Formula; Space group; Case; Method; Average volume per atom [A^3/atom]; measured
WMo2VTe8; Pmm2; -; rev-vdW-DF2; 25.2; -
ScInGaN3; Imm2, No. 44; -; PET-OMat-S (machine-learned potential); 14.1; -
InAlSb2; Pmn21; +1.5% biaxial strain in the (100) plane; GGA-PBE; 34.1; -
Zr3Ge3N8; R3, No. 146; -1% biaxial strain in the (0001) plane; r²SCAN; 12.6; -
VNbO4; I-4m2; +1% biaxial strain in the (100) plane; GGA-PBEsol; 12.1; -
bcc niobium metal; -; -; r²SCAN; 18.0; volume = 18.56 Å³/atom (diffraction)
HgSnSTe; P4/mmm, No. 123; at 4 GPa; GGA-PBE; 25.5; -
body-centered cubic potassium metal; -; -; GGA-PBEsol; 70.8; volume = 72.23 Å³/atom (78 K, diffraction)